DFT results

NbMoN2 in P-3m1, #164 / MACE-MPA-0 (machine-learned potential) (remark: without LO-TO splitting) / highest phonon wavenumber at q = 0 (without LO–TO splitting) 575 1/cm
Ge3Si in P-6m2, #187, +3% uniaxial deformation along [0001], cell otherwise fixed / Tersoff (force field) (remark: without LO-TO splitting) / highest phonon wavenumber at q = 0 (without LO–TO splitting) 416 1/cm
In2AlAsSb2 in P3m1, #156 / r²SCAN (remark: without LO-TO splitting) / highest phonon wavenumber at q = 0 (without LO–TO splitting) 318 1/cm
V6BiSb in P-6m2, #187 / PET-OMat-S (machine-learned potential) (remark: without LO-TO splitting) / highest phonon wavenumber at q = 0 (without LO–TO splitting) 278 1/cm
osbornite (titanium mononitride), (001) biaxial strain, ε = +0.75% / MEAM (force field) (remark: without LO-TO splitting) / highest phonon wavenumber at q = 0 (without LO–TO splitting) 492 1/cm
HfWSiC in Pmmm, #47 / PET-OMAD-S (machine-learned potential) (remark: without LO-TO splitting) / highest phonon wavenumber at q = 0 (without LO–TO splitting) 483 1/cm
Mg2Cd2Zn3Se7 in R3m, #160 / RPBE (remark: without LO-TO splitting) / highest phonon wavenumber at q = 0 (without LO–TO splitting) 308 1/cm
rock-salt lithium chloride / r²SCAN (remark: without LO-TO splitting) / highest phonon wavenumber at q = 0 (without LO–TO splitting) 193 1/cm; vs expt.: LiCl (Fm-3m): highest zone-centre phonon 201 cm⁻¹ (film, far-infrared transmission)
rock-salt zirconium mononitride in Fm-3m, #225, (001) biaxial strain, ε = +1% / GGA-PBEsol (remark: without LO-TO splitting) / highest phonon wavenumber at q = 0 (without LO–TO splitting) 508 1/cm
Al2Cu in P-3m1, #164, biaxially strained by +2% in the (0001) plane, cell otherwise fixed / DFT-LDA (remark: without LO-TO splitting) / highest phonon wavenumber at q = 0 (without LO–TO splitting) 333 1/cm
Al2YLuO6 in P3m1 / SevenNet-l3i5 (machine-learned potential) (remark: without LO-TO splitting) / highest phonon wavenumber at q = 0 (without LO–TO splitting) 834 1/cm
GeSi2 in Imm2, at 0.5 GPa / DFT-LDA (remark: without LO-TO splitting) / highest phonon wavenumber at q = 0 (without LO–TO splitting) 493 1/cm
Ca2MgF6 in P-3m1, #164 / PET-MAD-S 1.6 (machine-learned potential) (remark: without LO-TO splitting) / highest phonon wavenumber at q = 0 (without LO–TO splitting) 472 1/cm
hexagonal close-packed lanthanum / PET-OMat-S (machine-learned potential) (remark: without LO-TO splitting) / highest phonon wavenumber at q = 0 (without LO–TO splitting) 40 1/cm
cubic cesium lead tribromide in Pm-3m, #221, [110] axis strained uniaxially by +1.5% / r²SCAN (remark: without LO-TO splitting) / highest phonon wavenumber at q = 0 (without LO–TO splitting) 92 1/cm
LaAuAl3 in I4mm, #107 / r²SCAN (remark: without LO-TO splitting) / highest phonon wavenumber at q = 0 (without LO–TO splitting) 343 1/cm